Calculated properties

[DFT (LDA)] rocksalt GaTe: calculated band gap E_g = 0.00 eV; vs measured: GaTe (C2/m): band gap = 1.79 eV (roughly, extrapolated from 10 K, by photoreflectance, on a single crystal)
[PET-OMAD-S (machine-learned potential)] ordered TaMo₁.₅W₁.₅ (No. 59), superlattice with a 2 + 2 repeat: mean atomic volume = 16.0 Å3/atom